Calculated properties

* La3YO6 (space group Pm): MACE-MPA-0 (machine-learned potential) formation energy -3.60 eV per atom
* IrCu (space group C2/m): r2SCAN+D3(BJ) density of states within about 0.2 eV of the Fermi level 1.200 states/eV per atom
* LaNbO4 (space group P-4m2): DFT (PBE) volume 12.8 Å³ per atom [expt.: LaNbO4 (C2/c): volume 13.95 Å³/atom (diffraction)]
* Ta4NiSi (space group P4/mcc): DFT (PBE) volume 16.0 Å³ per atom
* Sn2Ge3Si7 (space group Cm), uniaxially strained by -1.5% along [001]: DFT (PBEsol) density of states within about 0.4 eV of the Fermi level 0.179 states/eV per atom, energy relative to the unstrained cell 2.345 meV/atom, uniaxial stress, positive in tension -2.208 GPa
* Ge2MoCrTe6, sheet, -2% biaxial strain in its plane: DFT-LDA work function 5.08 eV
* Al3CuS3Te2 (space group P-62m): DFT-LDA density of states within about 0.2 eV of the Fermi level 0.212 states/eV per atom
* HfSe2 (space group P21/c), +2% biaxial strain in the (100) plane, other dimensions held: HSE06@PBE calculated band gap 1.41 eV [expt.: unstrained HfSe2 (CdI2 type, P-3m1): band gap 1.13 eV (indirect, optical absorption)]